{"compound": "Si7 Sn1", "space_group": "Cm", "system": "neutral missing Si atom (site 1 of 7), 32-atom supercell, Si-rich conditions", "method": "DFT (PBE)", "remark": "doubtful: it includes the strain energy of another functional's geometry", "energy of formation [eV]": 2.59}
{"compound": "(0 1 0) Ge3 S1 Se1 Te1 surface", "space_group": "Cm", "system": "d_slab = 8.0 Å", "method": "rev-vdW-DF2", "remark": "doubtful: it includes the strain energy of another functional's geometry", "E_surf [J/m²]": 0.38}
{"compound": "orthorhombic GeS", "space_group": "Pnma", "system": "sheet, 3 layers", "method": "DFT (r2SCAN)", "electron affinity [eV]": 3.47, "experimental value": "GeS (Pnma): electron affinity = 4.11 eV (photoemission ionisation energy minus band gap)"}
{"compound": "KBiS2", "space_group": "R-3m", "system": "(11-20) surface, 8.3 Å film", "method": "PBEsol+D3(BJ)", "electron affinity [eV]": 2.46}
{"compound": "(1 1 0) Al1 Cu2 Ni1 surface", "space_group": "F-43m", "system": "d_slab = 10.1 Å", "method": "SevenNet-0 (machine-learned potential)", "E_surf [J/m²]": 1.37}
{"compound": "palladium monosilicide (PdSi)", "space_group": "P213", "method": "DFT (PBE)", "average DOS within approximately ±0.2 eV of the Fermi level [states/eV per atom]": 0.330}
{"compound": "(0 1 0) Ge1 N4 Si2 surface", "space_group": "P21/m", "system": "d_slab = 7.4 Å", "method": "DFT (PBE)", "electron affinity [eV]": 4.83}
{"compound": "(0 1 0) Ag3 Br4 Li1 surface", "space_group": "C2/m", "system": "d_slab = 8.2 Å", "method": "DFT (PBE)", "electron affinity [eV]": 3.98}
{"compound": "C1 In1 Mg1 Zr1", "space_group": "P-6m2", "system": "B substitutional on C, 1-in-8 replacement", "method": "DFT (PBEsol)", "average DOS within approximately ±0.4 eV of the Fermi level [states/eV per atom]": 0.331}
{"compound": "Co1 Cu3", "space_group": "Pm-3m", "method": "EAM (force field)", "aggregate shear-wave velocity V_S [km s⁻¹]": 2.503, "Debye temperature derived from elastic moduli [K]": 367.9}
{"compound": "Ru1 Si2", "space_group": "Fm-3m", "method": "PET-OMat-S (machine-learned potential)", "atomic volume [A^3/atom]": 15.3}
{"compound": "B2 C2 Y1", "space_group": "P4/mbm", "system": "Sr substitutional on Y, 1-in-8 replacement", "method": "DFT (PBE)", "energy of substitution [eV]": 1.04}
{"compound": "1T-SnSSe", "system": "nanosheet, 1L nanosheet", "method": "PBE0@PBE", "theoretical minimum vertical band gap [eV]": 2.896}
{"compound": "zinc-blende InP", "space_group": "F-43m", "system": "(110) surface, 8.4 Å film", "method": "DFT (PBEsol)", "valence band maximum below the vacuum level [eV]": 5.24, "experimental value": "ionisation energy = 5.69 eV ((110) face, photothreshold)"}
{"compound": "clausthalite (lead selenide)", "system": "(0 0 1) surface plane, d_slab = 12.4 Å", "method": "DFT (r2SCAN)", "valence band maximum below the vacuum level [eV]": 4.63}
{"compound": "R8 Sn", "space_group": "R-3", "system": "(11-20) surface, 18.3 Å film, hydrogen-capped", "method": "RPBE+D3", "remark": "doubtful", "E_vac − E_F [eV]": 4.12}
{"compound": "Au1 Be5", "space_group": "F-43m", "system": "Si substitutional on Be (6-fold site), Si doping level: 5%", "method": "DFT (PBEsol)", "average DOS within approximately ±0.4 eV of the Fermi level [states/eV per atom]": 0.174}
{"compound": "niobium monoxide (NbO)", "space_group": "Pm-3m", "system": "neutral missing O atom, 24-atom supercell, O-rich conditions", "method": "DFT (r2SCAN)", "energy of formation [eV]": 6.23}
{"compound": "Nb1 S1 Se1", "space_group": "P63mc", "system": "nanosheet, 1L nanosheet", "method": "PBE+D3(BJ)", "average DOS within approximately ±0.2 eV of the Fermi level [states/eV per atom]": 0.904}
{"compound": "(1 1 0) Al2 Co1 Ir1 surface", "space_group": "Fm-3m", "system": "d_slab = 8.3 Å", "method": "RPBE", "remark": "doubtful: it includes the strain energy of another functional's geometry", "E_surf [J/m²]": 1.96}
{"compound": "Ge8 Ti1 V2 W1", "space_group": "C222", "method": "MACE-MPA-0 (machine-learned potential)", "B_0 [GPa]": 152}
{"compound": "(0 0 1) Ge2 Si4 Ta3 surface", "space_group": "C222", "system": "d_slab = 13.3 Å", "method": "DFT (PBE)", "remark": "doubtful", "average DOS within approximately ±0.2 eV of the Fermi level [states/eV per atom]": 0.643}
{"compound": "CoMoGe2", "space_group": "P21", "method": "PET-OMat-S (machine-learned potential)", "atomic volume [A^3/atom]": 14.3}
{"compound": "Hf1 N3 Zr2", "space_group": "P-3m1", "system": "O substitutional on N (next to 3 Hf and 3 Zr), 1-in-12 replacement", "method": "DFT (r2SCAN)", "average DOS within approximately ±0.4 eV of the Fermi level [states/eV per atom]": 0.302}
{"compound": "(10-10) Pb2 Se1 Sn1 Te2 surface", "space_group": "P-3m1", "system": "d_slab = 7.8 Å", "method": "hybrid DFT (HSE06)", "theoretical band-gap energy [eV]": 1.11}
{"compound": "As1 Ga1 In1 P1", "space_group": "Pmc21", "method": "PBEsol+D3(BJ)", "remark": "doubtful: it includes the strain energy of another functional's geometry", "enthalpy of mixing ΔH_mix from the Pmc21 end members InGaP2 and InGaAs2 [meV/atom]": -4.401}
{"compound": "Fe2 Se1 Te3", "space_group": "Pm", "method": "DFT (r2SCAN)", "atomic volume [A^3/atom]": 20.1}
{"compound": "Ge1 H1 Sn1", "system": "nanosheet, bromine replacing the outermost hydrogen", "method": "r2SCAN+rVV10", "theoretical band-gap energy [eV]": 0.00}
{"compound": "platinum digermanide (PtGe2)", "space_group": "Pnnm", "method": "RPBE", "theoretical band-gap energy [eV]": 0.00, "experimental value": "band gap = 0 eV (metallic, no gap)"}
{"compound": "Co2NiSi6", "space_group": "Immm", "method": "DFT (PBEsol)", "ΔH_f [eV per atom]": -0.57}
{"compound": "indium oxide (In2O3)", "space_group": "C2/m", "system": "(0 0 1) surface plane, d_slab = 19.8 Å", "method": "DFT (PBEsol)", "theoretical minimum vertical band gap [eV]": 0.799, "experimental value": "bulk In2O3 (Ia-3): optical gap = 3.7 eV (roughly, the onset of strong absorption, above a weak onset, at an unstated temperature)"}
{"compound": "In3Al2P5", "space_group": "Imm2", "system": "neutral P vacancy (site 1 of 3), 30-atom cell, from the pure elements", "method": "DFT (PBE)", "remark": "doubtful: it includes the strain energy of another functional's geometry", "energy of formation [eV]": 2.51}